According to DFT (PBEsol), BaMoS3 [P63/mmc] (+0.8% biaxial strain in the (11-20) plane) has a calculated VBM–CBM gap of 0.0 eV.
According to PBE0, In$_{4}$N$_{3}$As [P3m1, #156] has a calculated VBM–CBM gap of 0.0 eV.
According to r2SCAN meta-GGA, Ti3VC2N2 [R3m] (-1.5% biaxial strain in the (0001) plane) has a calculated VBM–CBM gap of 0.0 eV.
At the r2SCAN+D4 level, rhombohedral BiAlO$_{3}$ (-1.5% biaxial strain parallel to (0001)) shows a calculated VBM–CBM gap of 3.3 eV.
According to HSE06@PBE, MgCdSn2O6 [R3] (+1.5% biaxial strain in the (10-10) plane) has a calculated VBM–CBM gap of 3.2 eV.
At the HSE06@PBE level, Ba$_{2}$ZrSnO$_{6}$ [P4/mmm, #123] shows a calculated VBM–CBM gap of 3.6 eV. Measurements on BaZr0.5Sn0.5O3 (alloy, Pm-3m) find a band gap of 4.2 eV (UV-vis diffuse reflectance at room temperature).
At the HSE06@PBE level, MgZn3O4 [P3m1] (+1% biaxial strain in the (0001) plane) shows a calculated VBM–CBM gap of 3.0 eV. As measured, Mg0.25Zn0.75O (alloy, wurtzite, P63mc) has a band gap of 3.8 eV (film, 300 K, optical absorption).
According to HSE06 hybrid DFT, CdMg2N2 [P-3m1] has a calculated VBM–CBM gap of 1.2 eV.